Computed values

| compound | space group | system | method | remark | result | experiment |
|---|---|---|---|---|---|---|
| Sc2Ni2N3Br3 | P-6m2 | at the lattice parameters of Sc2Ni2N3Cl3 | PW91 | - | average DOS within approximately ±0.2 eV of the Fermi level 0.303 states/eV per atom | - |
| rutile stannic oxide | - | - | GGA-PBE | - | volume 12.6 Å^3/atom | volume 11.91 Å³/atom (diffraction) |
| WSSe | - | two-dimensional structure, +2% in-plane biaxial strain | HSE | - | calculated energy band gap 1.79 eV | - |
| SrCaHfSnO6 | F-43m | - | GGA-PBEsol | - | calculated energy band gap 3.82 eV | - |
| FeAl3B6O15 | R3 | - | PBE+U | - | magnetic moment per atom 0.20 μ_B/atom | - |
| Li3Cr2Zn3 | P4mm | +0.5% biaxial strain parallel to (001) | SevenNet-l3i5 (machine-learned potential) | doubtful: it relaxed to a cell whose proportions differ from the given one's by over 8% | strain energy 0.125 meV atom⁻¹; mean in-plane stress σ∥ (positive = tensile) 0.262 GPa | - |
| MnAu2 | I4/mmm | biaxially strained by +3% in the (001) plane, cell otherwise fixed | revPBE | - | average DOS within approximately ±0.2 eV of the Fermi level 0.348 states/eV per atom; average vF 7.727 10⁵ m/s; spin polarization ratio near the Fermi energy -9.75 %; maximum spin magnetic moment on a single atom 3.978 μ_B | unstrained MnAu2 (tetragonal, I4/mmm): ordered moment 3.04 μB (for Mn, 290 K) |
| InGaAlAs3 | P3m1 | - | PET-OMat-S (machine-learned potential) | - | min. optical phonon freq. at Γ (imag. as negative) 44.07 cm⁻¹ | - |
| InAl2PAs2 | Imm2 | +2.4% biaxial strain parallel to (010) | HSE06@PBE | - | calculated min. direct gap 1.626 eV | - |
| ZnS | R3m | +4.5% shear strain between [11-20] and [0001] | GGA-PBE | - | directionally averaged hole effective mass (harmonic mean) 0.420 m_0; strain energy 3.599 meV atom⁻¹; stress in shear 1.267 GPa | unstrained ZnS (wurtzite, P63mc): hole mass 0.6 m_e |
| ordered Na0.75Li0.25S | P-3m1 | biaxially strained by +2.4% in the (0001) plane, cell otherwise fixed | HSE06@PBE | - | calculated energy band gap 2.44 eV | - |
| magnesium germanium diarsenide | Pna21 | - | SevenNet-l3i5 (machine-learned potential) | without LO-TO splitting | maximum zone-center phonon frequency (no LO-TO splitting) 270 cm⁻¹ | - |
| yttrium(III) chloride | - | two-dimensional structure | GGA-PBE | - | IP 8.39 eV | - |
| wurtzite GaAs | P63mc | - | LDA | doubtful: it includes the strain energy of another functional's geometry | formation energy -0.30 eV per atom | GaAs (F-43m): formation enthalpy -71 kJ/mol, or -0.368 eV/atom (298 K) |
| NaAuRe2O8 | I-4 | 1.5 GPa | GGA-PBEsol | - | calculated energy band gap 1.16 eV | - |
| Ge2Al2Te5 | P-3m1 | - | SCAN | doubtful | average DOS within approximately ±0.2 eV of the Fermi level 0.116 states/eV per atom | - |